Computed values

NiPdAs6 (space group #12) by HSE06 => calculated energy band gap 0.00 eV
Sc2MgPd4Al (space group #123) by r2SCAN => elastic tensor component C11 190 GPa, elastic tensor component C12 80.9 GPa, elastic tensor component C13 108 GPa, elastic tensor component C33 157 GPa, elastic tensor component C44 51.9 GPa, elastic tensor component C66 24.7 GPa
CaSe2O5 (space group #61) by r2SCAN => principal EFG component Vzz at the Ca site -1.28 ×10²¹ V/m², EFG asymmetry parameter η at the Ca site 0.99, magnitude of e²qQ/h at the Ca site 1.27 MHz, highest pure quadrupole resonance frequency of calcium 0.243 MHz
TlCaInCl6 (space group #163) by r²SCAN+rVV10 => splitting of the top two valence bands 0.36 eV
CaCo2Si (space group R-3m) by r2SCAN => Ca 3d projected DOS at the Fermi level (states/eV per Ca atom) 0.14, Co 3d projected DOS at the Fermi level (states/eV per Co atom) 0.31, Si 3p projected DOS at the Fermi level (states/eV per Si atom) 0.34
trigonal Cs3Sb2Cl9 (space group #164) by r²SCAN+rVV10 => hole effective mass in the ab plane 1.4 m₀, hole effective mass along the c axis 0.52 m₀
NaAuThSe3 (space group #63) by r²SCAN+rVV10 => DOS-weighted average of E − E_VBM over occupied Se 4p states -2.38 eV
CsNaTiS3 (space group #15) by r²SCAN+rVV10 => magnitude of e²qQ/h at the Na site 0.789 MHz, highest pure quadrupole resonance frequency of sodium 0.422 MHz, principal EFG component Vzz at the Ti site 0.81 ×10²¹ V/m², EFG asymmetry parameter η at the Ti site 0.58, magnitude of e²qQ/h at the Ti site 4.84 MHz, highest pure quadrupole resonance frequency of titanium 1.00 MHz
Ti5Sn2As2 (space group Cmce) by r2SCAN => product of resistivity and electron mean free path along the least favourable axis 51.9 ×10⁻¹⁶ Ω m²
Zr10Sn3Sb3 (space group P-62m) by r2SCAN => elastic tensor component C11 163 GPa, elastic tensor component C12 122 GPa, elastic tensor component C13 45.4 GPa, elastic tensor component C33 222 GPa, elastic tensor component C44 25.5 GPa
NH4FeBP2O8(OH) (space group #14) by r²SCAN+U shifted to the HSE06 gap => long-wavelength refractive index 1.63, high-frequency dielectric constant 2.67, optical constant n at 589 nm 1.66, Δn (long-wavelength limit) 0.037, birefringence value (Δn) at λ = 589 nm 0.043, Abbe no. 34
MnFeF4 (space group Pnc2) by r²SCAN+U => calculated lowest direct bandgap 2.77 eV
Zr2Ti5Co2Rh (space group #127) by r2SCAN => shortest Ti–Co bond length 2.42 Å, shortest Ti–Rh bond length 2.68 Å, shortest Zr–Co bond length 2.83 Å
SrLaMnFeO6 (space group Pmma) by r²SCAN+U shifted to the HSE06 gap => calculated energy difference ΔE (absorption onset minus band gap) 0.52 eV, direct absorption onset at α = 10 μm⁻¹ 2.80 eV, direct contribution to the absorption coefficient at 589 nm 0.00 per μm, photovoltaic efficiency limit of a 0.5 μm film from direct optical transitions 10.7 %
Pd8BiTe2 (space group #12) by r2SCAN => Pd 4d projected DOS at the Fermi level (states/eV per Pd atom) 0.29, Bi 6s projected DOS at the Fermi level (states/eV per Bi atom) 0.062, Bi 6p projected DOS at the Fermi level (states/eV per Bi atom) 0.48, Te 5s projected DOS at the Fermi level (states/eV per Te atom) 0.073, Te 5p projected DOS at the Fermi level (states/eV per Te atom) 0.45
Ti5In2C3 (space group R-3m) by r2SCAN => interband ε2 averaged over 800–2500 nm 24
NaSn(BF4)F2 (space group #1) by r2SCAN => conduction-band density-of-states effective mass 1.2 m₀, conduction-band effective DOS at 300 K 3.3e+19 per cm³, ΔE to next CB 1.92 eV, hole effective mass 3.3 m₀, mdh* 5.0 m₀, Nv at 300 K 2.8e+20 per cm³
CaSn2O5 (space group #2) by r2SCAN => splitting of the top two valence bands 0.00 eV
YCuMgTe3 (space group #11) by r²SCAN+rVV10 => modulus of elasticity in shear 23.0 GPa, Young's modulus E 59.1 GPa, Poisson's coefficient ν 0.29, ρ 5.85 g/cc, bulk modulus 44.2 GPa, universal anisotropy index A^U 1.5
Y5SeS5 (space group C2/m) by r2SCAN => elastic tensor component C11 145 GPa, elastic tensor component C12 25.4 GPa, elastic tensor component C13 49.9 GPa, elastic tensor component C22 203 GPa, elastic tensor component C23 27.0 GPa, elastic tensor component C33 152 GPa
SrPd2As2 (space group #139) by r2SCAN => Sr 4d projected DOS at the Fermi level (states/eV per Sr atom) 0.25, Pd 4d projected DOS at the Fermi level (states/eV per Pd atom) 0.33, As 4s projected DOS at the Fermi level (states/eV per As atom) 0.039, As 4p projected DOS at the Fermi level (states/eV per As atom) 0.37
Ag5TeO6 (space group #12) by r2SCAN => mean Bader effective charge QB of Ag 0.71 e, mean Bader effective charge QB of Te 3.28 e, mean Bader effective charge QB of O -1.14 e
Li2CaHfF8 (space group #82) by r2SCAN => mean atomic volume 11.3 Å^3/atom [measured: volume = 11.43 Å³/atom (diffraction)]
PrTm3S6 (space group #11) by r²SCAN shifted to the HSE06 gap (remark: 4f levels left out) => calculated energy difference ΔE (absorption onset minus band gap) 0.69 eV, direct absorption onset at α = 10 μm⁻¹ 3.89 eV, direct contribution to the absorption coefficient at 589 nm 0.055 per μm, photovoltaic efficiency limit of a 0.5 μm film from direct optical transitions 10.2 %
ordered Cd0.8Zn0.2Te (space group #160) by r²SCAN+rVV10 => splitting of the top two valence bands 0.00 eV
ZnIn2Se2S2 (space group #5) by r²SCAN+rVV10 => Pugh's ratio B/G 1.96, longitudinal wave speed cL 3.73 km s⁻¹, vt 2.05 km s⁻¹, Debye velocity 2.29 km s⁻¹, characteristic Debye temperature Θ 232 K, minimum phonon thermal conductivity 0.51 W/mK
Fe3Rh2 (space group #139) by r2SCAN => real part of the dielectric constant at a wavelength of 633 nm 3.0, ε2 at 633 nm 25
ZrTaC2 (space group #166) by r2SCAN => Zr 4d projected DOS at the Fermi level (states/eV per Zr atom) 0.30, Ta 5d projected DOS at the Fermi level (states/eV per Ta atom) 0.44, C 2p projected DOS at the Fermi level (states/eV per C atom) 0.15
Ca2ThNpAs4 (space group #10) by r²SCAN+rVV10 => calculated lowest direct bandgap 0.72 eV, calculated band gap with SOC 0.61 eV
CrNi5Al6 (space group Cmmm) by r2SCAN => product of resistivity and electron mean free path along the least favourable axis 29.2 ×10⁻¹⁶ Ω m²
Cs2MnBr2Cl4 (space group #139) by r²SCAN+U+rVV10 shifted to the HSE06 gap => calculated energy difference ΔE (absorption onset minus band gap) 0.16 eV, direct absorption onset at α = 10 μm⁻¹ 2.17 eV, direct contribution to the absorption coefficient at 589 nm 6.7 per μm, photovoltaic efficiency limit of a 0.5 μm film from direct optical transitions 23.5 %
BaV10O17 (space group #15) by r²SCAN+U => effective mass mn* for electrons 9° away from the a axis 6.6 m₀, me* along b 13 m₀, conduction-band effective mass at 9° from the normal to the (001) plane 14 m₀